[DD-r2SCANH with spin-orbit coupling] double perovskite LiLa2NbO6: computed band gap = 5.88 eV
[r²SCAN] LaAlGe [I4_1md]: computed band gap = 0.00 eV; vs measured: band gap = 0 eV (body-centred tetragonal, LaPtSi type, metallic, no gap)
[r2SCAN+D4] ThNI [R-3m]: computed band gap = 2.08 eV
[r²SCAN] NbAs2 [C2/m]: computed band gap = 0.00 eV; vs measured: band gap = 0 eV (a metal, no gap)
[r²SCAN] PrFeSi [P4/nmm] (remark: 4f levels left out): computed band gap = 0.00 eV
[r²SCAN] BaTa2O3(AsO4)2 [R-3m]: computed band gap = 3.32 eV
[HSE06] rhombohedral perovskite LaGaO3: computed band gap = 5.47 eV; vs measured: LaGaO3 (orthorhombic perovskite, Pnma): band gap = 4.4 eV
[HSE06] SrHF [P42/mmc]: computed band gap = 4.79 eV
[r²SCAN] ThIrP [I4_1md]: computed band gap = 0.00 eV
[HSE06] Tl2Cd3Cl8 [R-3m]: computed band gap = 4.61 eV
[HSE06] Ba4GeAs4 [P-43n]: computed band gap = 1.47 eV
[HSE06] SrAg2S2 [I4_1/amd]: computed band gap = 2.96 eV
[GW (G₀W₀@r2SCAN)] KNaZn2P2 [P-3m1], start: r²SCAN: computed band gap = 2.18 eV
[r²SCAN] perovskite-type CeRh3B: computed band gap = 0.00 eV; vs measured: band gap = 0 eV (a metal, no gap)
[HSE06] YSiAs2F13 [P1]: computed band gap = 6.98 eV
[HSE06] orthorhombic LaInO3 [Pnma]: computed band gap = 4.31 eV
[HSE06] HfSiSe [P4/nmm]: computed band gap = 0.00 eV
[HSE06] PbPtO2 [Imma]: computed band gap = 0.67 eV
[r²SCAN] YMgCu4 [F-43m]: computed band gap = 0.00 eV
[r²SCAN] PrAg2Ge2 [I4/mmm] (remark: 4f levels left out): computed band gap = 0.00 eV
[r²SCAN] TiNbC2 [R-3m]: computed band gap = 0.00 eV
[DD-RSH-CAM with spin-orbit coupling] KSnCl3 [Pnma]: computed band gap = 4.90 eV
[r²SCAN] PtPb [P6/mmm]: computed band gap = 0.00 eV
[HSE06] Cd4Te3Se [Pmm2]: computed band gap = 1.39 eV
[HSE06] CsCu2Cl3 [Cmcm]: computed band gap = 3.70 eV; vs measured: CsCu2Cl3 (Cmcm): optical gap = 4.33 eV (film, 90 K, optical absorption)
[r2SCAN+rVV10] La2C2Te [P21/c]: computed band gap = 0.00 eV
[HSE06] Cs3Sc2I2Cl7 [C2/c]: computed band gap = 4.50 eV
[r2SCAN+rVV10] rock-salt ScP [Fm-3m]: computed band gap = 0.00 eV; vs measured: band gap = 1.1 eV
[HSE06] RbGeBr3 [Cc]: computed band gap = 2.01 eV; vs measured: RbGeBr3 (perovskite): band gap = 2.74 eV
[r²SCAN] CsRh2Sb2 [I4/mmm]: computed band gap = 0.00 eV
[HSE06] Pb8O5(AsO4)2 [C2/m]: computed band gap = 3.14 eV
[HSE06] Li2PbF6 [P4_2/mnm]: computed band gap = 5.40 eV